Calculated properties

tetragonal La1 Na1 O6 Zr2 [I-42m] by GGA-PBEsol -> computed minimum direct band gap 3.595 eV
orthorhombic O6 Si2 Zr1 [C222] by PET-OMAD-S (machine-learned potential) -> cell volume per atom 17 Å^3/atom
rock-salt RbBr, -1% strain applied along the [001] axis by GGA-PBEsol -> cell volume per atom 40 Å^3/atom; vs experiment: unstrained RbBr (Fm-3m): volume 40.65 Å³/atom (diffraction)
h-BN, +2% strain applied along the [0001] axis by GLLB-SC -> electron effective mass m* 0.71 m_0
CdBrI, sheet by PET-OMat-S (machine-learned potential) (remark: without LO-TO splitting) -> highest phonon wavenumber at q = 0 (without LO–TO splitting) 152 1/cm
orthorhombic C1 Mo1 N2 Ta2 [Amm2] by GGA-PBE -> cell volume per atom 11 Å^3/atom
orthorhombic Bi1 F12 K2 Sb1 [Cmmm], uniaxial [100] strain of +3%, laterally clamped by r²SCAN -> computed band gap 3.8 eV
tetragonal ordered In0.625Ga0.375N [P-4], +0.5% biaxial strain parallel to (001) by PET-OMAD-S (machine-learned potential) -> cell volume per atom 14 Å^3/atom
hexagonal Hf1 Mo1 N2 [P-6m2] by GGA-PBEsol -> N(E) within ~0.2 eV of EF 0.432 states/eV per atom, Fermi velocity averaged over the Fermi surface 4.751 10⁵ m/s
cubic F6 Na1 Sb1 [Fm-3m] by MACE-MPA-0 (machine-learned potential) -> cell volume per atom 20 Å^3/atom; vs experiment: volume 17.13 Å³/atom (diffraction)
tetragonal Ba2 O6 Ta1 Ti1 [P4/mmm], -2% biaxial strain parallel to (110) by r²SCAN -> N(E) within ~0.2 eV of EF 0.218 states/eV per atom
orthorhombic Ca1 O9 Pb2 Zr3 [Amm2] by GGA-PBE -> formation enthalpy -2.7 eV atom⁻¹
tetragonal ordered SrZr0.5Ti0.5O3 [I4/m], -3% biaxial strain parallel to (110) by rigid-ion Morse (force field) -> cell volume per atom 13 Å^3/atom
orthorhombic Si5 Sn1 [Imm2], biaxially strained by -3% in the (001) plane, cell otherwise fixed by GGA-PBEsol -> strain energy 25.48 meV/atom, average in-plane stress (tensile positive) -6.403 GPa
CsNdTe2 [R-3m] by SevenNet-l3i5 (machine-learned potential) (remark: not the ground state) -> cell volume per atom 43 Å^3/atom; vs experiment: volume 40.78 Å³/atom (diffraction)
SnSb2S2Te2 [R3m], +1.2% biaxial strain in the (0001) plane by rev-vdW-DF2 -> lattice strain Δd/d0 of the (0001) planes -1.322 %
tetragonal Pb1 S5 Zn4 [I4/mmm] by GGA-PBEsol (remark: doubtful) -> N(E) within ~0.2 eV of EF 0.119 states/eV per atom
cubic C3 Ge1 Si4 [P-43m], +1% strain applied along the [111] axis by GGA-PBE -> lattice parameter a 4.696 Å, volumetric mass density 3.545 g/cm^3, average nearest-neighbour interatomic distance 2.005 Å, smallest first-neighbour distance of germanium 2.218 Å, maximum distance from Ge to its first-shell neighbors 2.224 Å, mean strain normal to the load axis -0.166 %
orthorhombic Co1 Ni2 Pt1 [Pmmm] by EAM (force field) -> cell volume per atom 12 Å^3/atom
rhombohedral Br1 K1 O3 [R3m], under +4.5% shear between [0001] and [11-20] by DFT-LDA -> electron effective mass m* 0.54 m_0
hexagonal Ge1 Pd4 Ti1 [P-6m2], pressurized to 9 GPa by AM05 -> cell volume per atom 14 Å^3/atom
cubic antiperovskite Ca3PbO, +1% strain applied along the [110] axis by MACE-MPA-0 (machine-learned potential) (remark: without LO-TO splitting) -> highest phonon wavenumber at q = 0 (without LO–TO splitting) 254 1/cm
GeSiN2O [P21], +1.5% biaxial strain in the (100) plane, other dimensions held by GGA-PBE -> average nearest-neighbour interatomic distance 1.714 Å, smallest first-neighbour distance of germanium 1.784 Å, maximum distance from Ge to its first-shell neighbors 1.860 Å
monoclinic Al2 As1 Bi2 In1 [Cm] by r²SCAN -> formation enthalpy -0.2 eV atom⁻¹